Computed values

crystal	space group	case	theory	result	experiment
LiNbO2	P63/mmc	Ir substituting for Li, 12.5% Ir	r2SCAN0	computed largest eigenvalue gap in the neighborhood of the Fermi level 3.116 eV; computed highest occupied to lowest unoccupied eigenvalue gap 3.116 eV; cell spin magnetic moment 2 Bohr magnetons; largest atomic spin magnetic moment 1.542 Bohr magnetons	-
orthorhombic perovskite lanthanum gallate	-	S substituting for O (SO) (site 2 of 2), 1 out of 24	r2SCAN+D3(BJ)-ATM	computed largest eigenvalue gap in the neighborhood of the Fermi level 3.627 eV; computed highest occupied to lowest unoccupied eigenvalue gap 3.627 eV	undoped LaGaO3 (Pnma): band gap 4.4 eV
tetragonal ZrBaN2	I-42d	C substituting for N (CN), doped with 25% carbon	AM05	computed largest eigenvalue gap in the neighborhood of the Fermi level 1.467 eV; computed highest occupied to lowest unoccupied eigenvalue gap 0.000 eV	undoped ZrBaN2 (P4/nmm): band gap 1.97 eV (polycrystal, optical absorption edge)
InGaZnO4	R3m	As substituting for In, 1 in 4	HISS	computed largest eigenvalue gap in the neighborhood of the Fermi level 3.105 eV; computed highest occupied to lowest unoccupied eigenvalue gap 3.105 eV	undoped InGaZnO4 (phase not stated): band gap 3.4 eV